First-principles data

formula	space group	system	functional	remark	result	expt.
Ge4Sn2S4TeSe	Cm, #8	(001) biaxial strain, ε = -0.5%	OFR2	doubtful: the gap is so narrow that the bands may be crossed or inverted	computed Eg^dir 0.194 eV	-
CuPS3	P4_2/mnm, #136	uniaxial [001] strain of +3.6%	r²SCAN	-	computed Eg^dir 1.455 eV	unstrained CuPS3 (P42/mnm): band gap 2.2 eV (298 K, UV-vis diffuse reflectance)
BaGeF6	Fm-3m, #225	-	HSE06	-	computed Eg^dir 8.672 eV	-
ordered CsK1.5Na0.5H2F	C2, #5	under biaxial strain of +1.5% in the (001) plane, other dimensions fixed	r²SCAN	-	computed Eg^dir 3.604 eV	-
CaN6	Fddd, #70	lattice parameters set to SrN6 values	optPBE-vdW	-	computed Eg^dir 3.384 eV	-
LiCaCoH6	F-43m	+2% biaxial strain in the (110) plane	HSE06	-	computed Eg^dir 4.490 eV	-
rhombohedral LaGaO3	-	uniaxial [0001] strain of -2%	DD-RSH-CAM	-	computed Eg^dir 6.618 eV	unstrained LaGaO3 (orthorhombic perovskite, Pnma): band gap 4.4 eV
InNbO4	Pnc2, #30	under biaxial strain of +2.4% in the (001) plane, other dimensions fixed	LDA	-	computed Eg^dir 3.027 eV	-
ordered Ga2CS0.5Se0.5	I-4, #82	-	vdW-DF2	-	computed Eg^dir 1.694 eV	-
MgO	P42/mnm	-	DSH	-	computed Eg^dir 7.246 eV	MgO (Fm-3m): band gap 7.77 eV (reflectance)
Ba2SrAs2	P-3m1	-	HSE06	-	computed Eg^dir 1.200 eV	-
ordered In0.75Al0.25P0.25As0.75	R3m, #160	-	MVS	-	computed Eg^dir 1.760 eV	-
AlB2N3	Cm, #8	under 4 GPa pressure	HSE06	-	computed Eg^dir 4.620 eV	-
hexagonal Mg3BN3	-	(0001) biaxial strain, ε = -3%	HSE06	-	computed Eg^dir 2.966 eV; strain energy Es 17.69 meV atom⁻¹; avg. in-plane stress (+ = tension) -8.010 GPa	-
BaCaAsBr	R-3m, #166	-	M11-L	-	computed Eg^dir 2.285 eV	-
SrCa2As2	P-3m1, #164	lattice parameters set to SrCa2P2 values	DD-r2SCANH	-	computed Eg^dir 2.910 eV	-